First-principles data

1. Ga2InScO6 in P-3m1: PBE theoretical VBM–CBM gap 2.2 eV
2. ordered Cd0.25Zn0.75S0.875Se0.125 in Cm: PET-OMAD-S (machine-learned potential) average volume per atom 21 Å^3/atom
3. Pb2SbI in P3m1: r2SCAN theoretical VBM–CBM gap 0.4 eV
4. CuSnO2, two-dimensional structure, uniaxially strained by +0.8% along a shortest lattice vector: PBEsol (remark: doubtful) DOS within ~0.2 eV of E_F 0.264 states/eV per atom
5. ordered NaIn0.5Ga0.5 in F-43m: PBEsol unit-cell parameter a 7.079 Å, volumetric mass density 4.317 g/cm3, mean nearest-neighbor separation 3.065 Å
6. zinc-blende aluminum monophosphide in F-43m, ε_biax = -1.6% in the (001) plane: PBE+D3(BJ) theoretical minimum direct energy gap 3.415 eV; vs experiment: unstrained AlP (zincblende, F-43m): smallest direct gap 3.62 eV (298 K)
7. Au4LaRbO8 in I-4: WC theoretical minimum direct energy gap 1.679 eV
8. ordered Sn0.5Ge0.25Si0.25 in P21/m: MACE-MPA-0 (machine-learned potential) (remark: without LO-TO splitting) ω_max(Γ) 315 cm⁻¹
9. NaInO2 (sodium indate) in R-3m, ε_[11-20] = -2%, uniaxial: revPBE+D3(BJ) (remark: doubtful) hole eff. mass (directional harmonic avg.) 1.493 m_0
10. ordered ScGa0.5Al0.5S3 in R3: LDA hole eff. mass (directional harmonic avg.) 0.398 m_0
11. beta-Zr2N2S: PBEsol volumetric mass density 5.655 g/cm3, unit-cell parameter a 3.596 Å; vs experiment: a = 3.611, c = 12.818 Å (diffraction)
12. CrTiCN in R3m, -3% biaxial strain in the (0001) plane: PBE DOS within ~0.2 eV of E_F 0.699 states/eV per atom, mean carrier speed at the Fermi energy 2.179 10⁵ m/s, spin polarization P close to the Fermi level 42.40 %